DFT results

GeSi5N8 (space group I-4, tetragonal), (110)-plane biaxial strain: +1%
functional: DFT (PBEsol)
remark: doubtful
hole effective mass (harmonic mean over directions): 1.339 m₀

TaSnSe4 (tantalum tin selenide) (space group P-6m2, hexagonal)
functional: PBE+D3(BJ)
volume per atom: 22.8 Å³/atom

LaScAl2O6 (lanthanum scandium aluminum oxide) (space group P4/mmm, tetragonal), external pressure of 10 GPa
functional: DFT (PBE)
volume per atom: 10.0 Å³/atom

ScSbO3 (space group R3m, rhombohedral)
functional: DFT-LDA
electron band mass: 0.63 m₀

TaCl2I2 (space group Immm)
functional: r2SCAN+D3(BJ)
first-shell I bond distance (max.): 2.902 Å

InGa4Al3Sb8 (indium gallium aluminum antimonide) (space group R3m, rhombohedral), external pressure of 2 GPa
functional: DFT (PBEsol)
ΔV/V: -3.539 %

K2HgO2 (potassium mercury oxide) (space group I4/mmm, tetragonal)
functional: DFT (PBEsol)
calculated electronic band gap: 2.14 eV

SiO2 (space group C2, monoclinic)
functional: PBE+D3
remark: doubtful
hole effective mass (harmonic mean over directions): 5.000 m₀

Rb8SnGeS8 (space group F-43m), +1.5% uniaxial strain along [001], other dimensions held
functional: MACE-MPA-0 (machine-learned potential)
E_strain: 0.453 meV per atom
uniaxial stress (+ tensile, − compressive): 0.265 GPa

InTlAlAs3 (indium thallium aluminum arsenide) (space group Cm, monoclinic)
functional: PBE+D3(BJ)
volume per atom: 27.2 Å³/atom

rock-salt KCl (space group Fm-3m, cubic)
functional: PBE+D3
formation energy per atom: -2.16 eV/atom
observed: formation enthalpy -436.5 kJ/mol (298 K)

intermetallic AlCoPtNi (space group Pmmm, orthorhombic), uniaxially strained by +2% along [001], zero transverse strain
functional: DFT (PBE)
net magnetic moment μ: 0.47 μB/atom

intermetallic Sr5Ag4Al (space group P4/mmm, tetragonal)
functional: SevenNet-l3i5 (machine-learned potential)
volume per atom: 31.4 Å³/atom

Sb4OSe4Te (space group Cm, monoclinic), -1.5% equibiaxial strain in (100), other strain components zero
functional: PBE+D3(BJ)
E_strain: 3.794 meV per atom
average in-plane stress (tensile positive): -1.565 GPa

Cd2Sc2InGaO8 (space group C2/m, monoclinic), (010)-plane biaxial strain: -3%
functional: DFT (PBE)
remark: doubtful
hole effective mass (harmonic mean over directions): 1.410 m₀

Cd4SiS6 (space group Cc, monoclinic)
functional: DFT (PBEsol)
lattice constant a: 12.31 Å
b: 7.035 Å
unit cell dimension c: 12.32 Å
mass density: 4.455 g/cm^3
nearest-neighbor distance averaged over all atoms: 2.339 Å
conventional unit cell angle β: 110.5 deg
observed: a = 12.31, b = 7.041, c = 12.336 Å (diffraction structure determination, on the paper's own axes), density 4.422 g/cm³ (monoclinic, calculated from X-ray cell)

InGaP2 (indium gallium phosphide) (space group P3m1, trigonal)
functional: SevenNet-l3i5 (machine-learned potential)
C44: 30.51 GPa
ν (Hill average): 0.257
hardness (Vickers, empirical estimate): 5.223 GPa
vL (polycrystal): 4.945 km s⁻¹
transverse wave speed cT in a polycrystalline solid: 2.828 km s⁻¹
Debye temperature from elastic constants: 325.9 K

intermetallic Co9Ag (space group Amm2, orthorhombic)
functional: PET-OMat-S (machine-learned potential)
Hill-averaged shear modulus GH: 75.87 GPa
VRH Young's modulus: 196.8 GPa
ν (Hill average): 0.297
vL (polycrystal): 5.349 km s⁻¹
transverse wave speed cT in a polycrystalline solid: 2.875 km s⁻¹
Debye temperature from elastic constants: 422.8 K

SnGeSSe (space group Pmc21), -2% biaxial strain in the (001) plane
functional: rev-vdW-DF2
calculated minimum vertical band gap: 0.756 eV

CdZn4Te5 (cadmium zinc telluride) (space group I-4m2, tetragonal), -0.5% uniaxial deformation along [001]
functional: DFT-LDA
mean lateral strain ε_lat: 0.189 %

LiFeF4 (lithium iron fluoride) (space group I41/amd, tetragonal), external pressure of 2.5 GPa
functional: mBJ
remark: not the ground state
net magnetic moment μ: 0.83 μB/atom

Ge2Bi2Te5 (space group Cm, monoclinic), -2% uniaxial deformation along [010]
functional: SevenNet-l3i5 (machine-learned potential)
volume per atom: 33.2 Å³/atom

Ga2PAs (space group Pmn21)
functional: DFT-LDA
formation energy per atom: -0.34 eV/atom

intermetallic NiZn3 (space group Pm-3m, cubic)
functional: DFT (PBEsol)
C44: 79.69 GPa
ν (Hill average): 0.340
vL (polycrystal): 4.868 km s⁻¹
transverse wave speed cT in a polycrystalline solid: 2.398 km s⁻¹
Debye temperature from elastic constants: 346.1 K

Ca3Mg2 (space group P4/mbm)
functional: SevenNet-l3i5 (machine-learned potential)
remark: doubtful: it relaxed to a cell whose proportions differ from the given one's by over 8%
formation energy per atom: -0.03 eV/atom

intermetallic SmLa (space group P4/mmm, tetragonal)
functional: SevenNet-0 (machine-learned potential)
bulk elastic modulus: 30 GPa

RbScO2 (rubidium scandium oxide) (space group P63/mmc, hexagonal), (0001)-plane biaxial strain: -4.5%
functional: HSEsol
calculated electronic band gap: 4.88 eV

intermetallic NiFe2 (space group Fm-3m, cubic)
functional: DFT (PBE)
net magnetic moment μ: 2.17 μB/atom

C14 Laves phase TiFe2
functional: DFT (PBEsol)
density of states within about 0.4 eV of the Fermi energy: 1.290 states/eV per atom
spin polarization P close to the Fermi level: -10.44 %
maximum atom-resolved spin moment: 0.930 μ_B
observed: ordered moment 1.4 μB (for Fe, the largest, on the 6h site, at 4 K)

Fe5CuSe6 (iron copper selenide) (space group R-3, rhombohedral), (0001)-plane biaxial strain: +0.5%
functional: DFT (PBE)
volume per atom: 16.2 Å³/atom

Hf3MoTi2N6 (hafnium molybdenum titanium nitride) (space group C2/m, monoclinic)
functional: PET-OMAD-S (machine-learned potential)
volume per atom: 10.5 Å³/atom

Zn2ScAl3O8 (zinc scandium aluminum oxide) (space group R-3m, rhombohedral), (0001)-plane biaxial strain: -0.8%
functional: DFT (PBEsol)
E_strain: 1.647 meV per atom
average in-plane stress (tensile positive): -3.057 GPa